Calculated properties

Q: What does LAK give for Nb$_3$W$_2$Mo$_2$ [Fmm2] (+2.25% isotropic strain within the (001) plane)?
A: The average DOS within approximately ±0.2 eV of the Fermi level is 0.624 states/eV per atom.

Task: estimate the GGA-PBEsol result for Sc$_3$YN [Pm$\bar{3}$m].
Answer: average DOS within approximately ±0.2 eV of the Fermi level 1.625 states/eV per atom

Q: What does GGA-PBEsol give for cubic Laves phase HfW$_2$?
A: The average DOS within approximately ±0.2 eV of the Fermi level is 0.415 states/eV per atom.

Q: What does optB88-vdW give for hcp zirconium?
A: The average DOS within approximately ±0.2 eV of the Fermi level is 1.142 states/eV per atom and the Fermi velocity averaged over the Fermi surface is 3.200 10⁵ m/s.

Q: What does r²SCAN give for Pd$_2$Ni$_2$SiGe$_3$ [Pm] (ε_[100] = +3%, uniaxial)?
A: The average DOS within approximately ±0.2 eV of the Fermi level is 0.349 states/eV per atom and the uniaxial stress σ (positive in tension) is 3.075 GPa.

Task: estimate the GGA-PBEsol result for L12 FePd3 [Pm-3m] (+1.6% biaxial strain in the (110) plane).
Answer: average DOS within approximately ±0.2 eV of the Fermi level 0.941 states/eV per atom, Fermi velocity averaged over the Fermi surface 2.909 10⁵ m/s, spin polarisation near the Fermi level -47.56 %, largest single-site spin moment (m$_{max}$) 3.265 μB, elastic strain energy 7.509 meV atom⁻¹ and half-trace of the in-plane stress tensor (compression negative) 5.357 GPa
Experiment gives unstrained FePd3 (Pm-3m) an ordered moment of 3 μB (for Fe, neutron diffraction).

Q: What does revTPSS give for AuNi$_3$ [Pmmm]?
A: The average DOS within approximately ±0.2 eV of the Fermi level is 1.264 states/eV per atom, the Fermi velocity averaged over the Fermi surface is 2.339 10⁵ m/s, the spin polarisation near the Fermi level is -73.40 % and the largest single-site spin moment (m$_{max}$) is 0.632 μB.

Task: estimate the GGA-PBE result for a 2D sheet of HfSeTe (biaxially strained in plane by -1%).
Answer: average DOS within approximately ±0.2 eV of the Fermi level 0.216 states/eV per atom, elastic strain energy 2.181 meV atom⁻¹ and mean in-plane 2D stress (positive = tensile) -0.638 N/m

Task: estimate the r²SCAN result for a 2D sheet of PbGeSe$_2$Te (cell parameters taken from PbSnSe$_2$Te) (remark: doubtful: the average over energy may be far from the value at the Fermi level itself, and can even change the other way).
Answer: average DOS within approximately ±0.2 eV of the Fermi level 0.572 states/eV per atom

Q: What does GGA-PBE give for K$_2$OsCl$_4$Br$_2$ [Imm2] (pressure: 1 GPa)?
A: The average DOS within approximately ±0.2 eV of the Fermi level is 0.564 states/eV per atom, the spin polarisation near the Fermi level is -99.58 % and the largest single-site spin moment (m$_{max}$) is 1.403 μB.

Q: What does GGA-PBE give for epsilon-Ag3Sn [Pmmn]?
A: The average DOS within approximately ±0.2 eV of the Fermi level is 0.273 states/eV per atom.

Task: estimate the GGA-PBEsol result for Sn2GePb [Pmm2].
Answer: average DOS within approximately ±0.2 eV of the Fermi level 0.146 states/eV per atom

Task: estimate the GGA-PBEsol result for ZrCu$_2$Cd [Fm$\bar{3}$m].
Answer: average DOS within approximately ±0.2 eV of the Fermi level 0.369 states/eV per atom and Fermi velocity averaged over the Fermi surface 5.404 10⁵ m/s

Q: What does PW91 give for CoPdCu [P-3m1] (+1.5% biaxial strain in the (0001) plane, other dimensions held)?
A: The average DOS within approximately ±0.2 eV of the Fermi level is 0.965 states/eV per atom, the spin polarisation near the Fermi level is -64.28 % and the largest single-site spin moment (m$_{max}$) is 1.817 μB.

Q: What does DFT-LDA give for NiGe [P63/mmc]?
A: The average DOS within approximately ±0.2 eV of the Fermi level is 0.453 states/eV per atom, the Fermi velocity averaged over the Fermi surface is 7.164 10⁵ m/s and the energy relative to the Pm$\bar{3}$m phase is -241.5 meV atom⁻¹.

Task: estimate the GGA-PBE result for NiAuSi$_4$ [P4/mmm] (pressure: 1.5 GPa) (remark: doubtful).
Answer: average DOS within approximately ±0.2 eV of the Fermi level 0.384 states/eV per atom

Q: What does r²SCAN+rVV10 give for NbW$_2$Ge$_3$Si$_3$ [I4mm] (-2% isotropic strain within the (100) plane)?
A: The average DOS within approximately ±0.2 eV of the Fermi level is 0.221 states/eV per atom.

Task: estimate the r²SCAN+rVV10 result for B2 TaRu [Pm$\bar{3}$m].
Answer: average DOS within approximately ±0.2 eV of the Fermi level 1.446 states/eV per atom and Fermi velocity averaged over the Fermi surface 3.365 10⁵ m/s

Q: What does r²SCAN give for InGa$_2$N$_2$As [P3m1]?
A: The average DOS within approximately ±0.2 eV of the Fermi level is 0.075 states/eV per atom.

Task: estimate the GGA-PBE result for Zr$_3$N$_2$ [R$\bar{3}$c] (+2.4% [0001]/[1$\bar{1}$00] shear strain).
Answer: average DOS within approximately ±0.2 eV of the Fermi level 0.427 states/eV per atom, elastic strain energy 3.057 meV atom⁻¹ and stress in shear 2.775 GPa

Q: What does SCAN give for Mg$_2$Co$_3$Cu$_3$C$_2$ [P$\bar{4}$m2] (pressure: 2.5 GPa)?
A: The average DOS within approximately ±0.2 eV of the Fermi level is 0.523 states/eV per atom.

Q: What does GGA-PBEsol give for Ta$_2$W$_3$CN$_4$ [P$\bar{6}$m2]?
A: The average DOS within approximately ±0.2 eV of the Fermi level is 0.405 states/eV per atom, the shear modulus (VRH average) is 180.8 GPa, the E$_{Hill}$ is 467.0 GPa, the elastic stiffness coefficient c$_{11}$ is 643.6 GPa, the elastic stiffness coefficient c$_{12}$ is 212.6 GPa and the elastic stiffness coefficient c$_{13}$ is 227.3 GPa.

Q: What does GGA-PBEsol give for CoCuSn$_2$ [P$\bar{3}$m1] (-2.4% isotropic strain within the (11$\bar{2}$0) plane)?
A: The average DOS within approximately ±0.2 eV of the Fermi level is 0.605 states/eV per atom, the Fermi velocity averaged over the Fermi surface is 5.728 10⁵ m/s and the elastic strain energy is 11.37 meV atom⁻¹.

Q: What does r²SCAN give for Tc2Al [I4/mmm] (-0.75% uniaxial strain along [001])?
A: The average DOS within approximately ±0.2 eV of the Fermi level is 0.535 states/eV per atom, the Fermi velocity averaged over the Fermi surface is 4.424 10⁵ m/s, the elastic strain energy is 0.461 meV atom⁻¹ and the uniaxial stress σ (positive in tension) is -1.256 GPa.

Q: What does r²SCAN give for SnSiGe$_2$ [R3m] (ε_[0001] = +1.2%, uniaxial)?
A: The average DOS within approximately ±0.2 eV of the Fermi level is 0.031 states/eV per atom.

Task: estimate the DFT-LDA result for NiCu$_6$Al [R$\bar{3}$m] (cell parameters taken from PtCu$_6$Al).
Answer: average DOS within approximately ±0.2 eV of the Fermi level 0.421 states/eV per atom

Task: estimate the r²SCAN result for Sn$_2$Si [Imma].
Answer: average DOS within approximately ±0.2 eV of the Fermi level 0.058 states/eV per atom

Q: What does WC give for SnMoS$_2$Se$_2$ [P3m1] (-1.6% isotropic strain within the (0001) plane)?
A: The average DOS within approximately ±0.2 eV of the Fermi level is 0.291 states/eV per atom.

Q: What does DFT-LDA give for HfZrSiN$_3$ [P3m1]?
A: The average DOS within approximately ±0.2 eV of the Fermi level is 0.324 states/eV per atom.

Task: estimate the GGA-PBE result for cobalt monoaluminide [C2/m] (-2% isotropic strain within the (010) plane).
Answer: average DOS within approximately ±0.2 eV of the Fermi level 0.675 states/eV per atom, spin polarisation near the Fermi level -21.44 %, largest single-site spin moment (m$_{max}$) 0.557 μB, elastic strain energy 10.09 meV atom⁻¹ and half-trace of the in-plane stress tensor (compression negative) -6.804 GPa

Q: What does r²SCAN give for InAsAl$_2$N$_4$ [P$\bar{4}$2m]?
A: The average DOS within approximately ±0.2 eV of the Fermi level is 0.107 states/eV per atom.

Q: What does GGA-PBE give for a 2D sheet of VSSe (biaxially strained in plane by +0.5%)?
A: The average DOS within approximately ±0.2 eV of the Fermi level is 0.569 states/eV per atom, the spin polarisation near the Fermi level is -3.02 %, the largest single-site spin moment (m$_{max}$) is 0.517 μB, the elastic strain energy is 0.284 meV atom⁻¹ and the mean in-plane 2D stress (positive = tensile) is 0.402 N/m.